- ordered Ga$_{0.5}$Al$_{0.5}$P [P$\bar{4}$m2]: DFT-PBEsol lattice constant a 3.859 Å, lattice constant c 5.452 Å, density 3.245 g/cm³, mean distance to the nearest neighbour 2.362 Å
- Ta$_{2}$TiC$_{3}$ [P$\bar{3}$m1]: DFT-PBE lattice constant a 3.141 Å, lattice constant c 7.660 Å, density 11.31 g/cm³, mean distance to the nearest neighbour 2.212 Å, shortest distance from C to its first shell of neighbours 2.202 Å, longest distance from C to its first shell of neighbours 2.237 Å
- Dy$_{4}$NiCd [F$\bar{4}$3m]: DFT-PBE lattice constant a 13.46 Å; vs experiment: a = 13.432 Å (Guinier powder X-ray diffraction)
- ordered Sn$_{0.1}$Si$_{0.4}$Ge$_{0.5}$ [I$\bar{4}$], -1.6% uniaxial strain along [001]: DFT (r2SCAN) lattice constant a 8.969 Å, lattice constant c 5.565 Å, density 4.408 g/cm³, mean distance to the nearest neighbour 2.418 Å, shortest distance from Si to its first shell of neighbours 2.394 Å, longest distance from Si to its first shell of neighbours 2.415 Å
- YLuSi$_{2}$O$_{7}$ [C2], -1.6% uniaxial strain along [001]: DFT (r2SCAN) lattice constant a 6.855 Å, lattice constant b 8.978 Å, lattice constant c 4.657 Å, density 5.115 g/cm³, mean distance to the nearest neighbour 1.736 Å, shortest distance from Y to its first shell of neighbours 2.241 Å
- ordered Cd$_{0.2}$Zn$_{0.8}$S [R3m], +1% uniaxial strain along [0001]: DFT-PBEsol lattice constant a 3.831 Å, lattice constant c 48.06 Å, density 4.357 g/cm³, mean distance to the nearest neighbour 2.343 Å, shortest distance from Zn to its first shell of neighbours 2.320 Å, longest distance from Zn to its first shell of neighbours 2.344 Å
- CoNiGeSi [Pmmm]: DFT-PBEsol lattice constant a 2.815 Å, lattice constant b 4.036 Å, lattice constant c 4.040 Å, density 7.898 g/cm³, mean distance to the nearest neighbour 2.460 Å, shortest distance from Ge to its first shell of neighbours 2.460 Å
- Tl3AsSe2S [Cm], at 8 GPa: DFT-PBEsol lattice constant a 6.871 Å, lattice constant b 9.001 Å, lattice constant c 5.737 Å, density 9.221 g/cm³, mean distance to the nearest neighbour 2.587 Å